Computed values

Within PET-OMat-S+D3(BJ) (machine-learned potential), MgBiSbF12 (P1) (+1.5% biaxial strain in the (001) plane) (remark: without LO-TO splitting) is found to have a highest zone-center phonon of 670 cm⁻¹. Within DFT-HSE06, CoH6Pt (R-3) (remark: without LO-TO splitting) is found to have a highest zone-center phonon of 2103 cm⁻¹. Al2InP3 (I-4m2) (at 4 GPa) was studied in DFT-PBEsol (remark: without LO-TO splitting), where its highest zone-center phonon equals 450 cm⁻¹. Ca6ZrSe8 (Fm-3m) (-2.25% biaxial strain in the (001) plane, other dimensions held) was studied in DFT-HSE06 (remark: without LO-TO splitting), where its highest zone-center phonon equals 276 cm⁻¹. Within DFT-HSE06, NNbO2Sr (I4cm) (-1% strain applied along the [110] axis) (remark: without LO-TO splitting) is found to have a highest zone-center phonon of 958 cm⁻¹. Al2Mg3O6 (R3m) was studied in MACE-MPA-0+D3(BJ) (machine-learned potential) (remark: without LO-TO splitting), where its highest zone-center phonon equals 665 cm⁻¹. NiRuW2 (Pmm2) was studied in PET-OMat-S (machine-learned potential) (remark: without LO-TO splitting), where its highest zone-center phonon equals 220 cm⁻¹. AgInMn2Te4 (I-42m) (-0.75% equibiaxial strain in (001)) was studied in DFT-r2SCAN (remark: without LO-TO splitting), where its highest zone-center phonon equals 188 cm⁻¹. CuGe2La (R-3m) was studied in PET-OMat-S (machine-learned potential) (remark: without LO-TO splitting), where its highest zone-center phonon equals 194 cm⁻¹. Within DFT (LDA), AgAuO4Sr2 (C2/m) (+1% equibiaxial strain in (100)) (remark: without LO-TO splitting) is found to have a highest zone-center phonon of 560 cm⁻¹. Within PET-MAD-S 1.6+D3(BJ) (machine-learned potential), Cd2Be3STe4 (R3m) (remark: without LO-TO splitting) is found to have a highest zone-center phonon of 493 cm⁻¹. CsLuGaF7 (Amm2) was studied in DFT-PBEsol (remark: without LO-TO splitting), where its highest zone-center phonon equals 545 cm⁻¹. MgGaAl (I4mm) was studied in PET-MAD-S 1.6 (machine-learned potential) (remark: without LO-TO splitting), where its highest zone-center phonon equals 239 cm⁻¹. CoIrMoW (Pmmm) (biaxially strained by +2.4% in the (001) plane, cell otherwise fixed) was studied in HISS (remark: without LO-TO splitting), where its highest zone-center phonon equals 222 cm⁻¹. Within AM05, AgInSn2 (P4/mmm) (remark: without LO-TO splitting) is found to have a highest zone-center phonon of 113 cm⁻¹. Experimentally, NOTa (P21/c) has a highest zone-centre phonon of 835 cm⁻¹ (powder, Raman at ambient conditions). Within DFT-r2SCAN, gamma-NOTa (remark: without LO-TO splitting) is found to have a highest zone-center phonon of 972 cm⁻¹. In experiments on ILi (Fm-3m), the highest zone-centre phonon is 144 cm⁻¹ (film, far-infrared transmission). Within r2SCAN+D3(BJ), ILi (P-3m1) (+0.5% strain applied along the [1-100] axis) (remark: without LO-TO splitting) is found to have a highest zone-center phonon of 296 cm⁻¹. In the lab, BaF2 (Fm-3m) shows a highest zone-centre phonon of 240.9 cm⁻¹ (fluorite, single crystal, 300 K, Raman spectroscopy). Within DFT-r2SCAN, cubic BaF2 (initial space group C2/m) (remark: without LO-TO splitting) is found to have a highest zone-center phonon of 243 cm⁻¹. Experimentally, unstrained SiC (3C (zinc blende), F-43m) has a highest zone-centre phonon of 797.5 cm⁻¹ (292 K, FTIR reflectance). Within DFT-PBEsol, 33R-SiC (R3m) (+1.5% biaxial strain in the (0001) plane) (remark: without LO-TO splitting) is found to have a highest zone-center phonon of 929 cm⁻¹. Mg2O4Zr (C2/m) was studied in DFT-r2SCAN (remark: without LO-TO splitting), where its highest zone-center phonon equals 726 cm⁻¹. Ca2FeO3 (Immm) (keeping the Sr2FeO3 lattice) was studied in DFT-HSE06 (remark: doubtful; without LO-TO splitting), where its highest zone-center phonon equals 558 cm⁻¹. BiCdF8Sb (Cm) (keeping the MgBiSbF8 lattice) was studied in rVV10 (remark: without LO-TO splitting), where its highest zone-center phonon equals 536 cm⁻¹. Within DFT-PBEsol, BaCaN4 (C2) (remark: without LO-TO splitting) is found to have a highest zone-center phonon of 1600 cm⁻¹. Within DFT-HSE06, NiRh5 (P4/mmm) (at 4 GPa) (remark: without LO-TO splitting) is found to have a highest zone-center phonon of 284 cm⁻¹.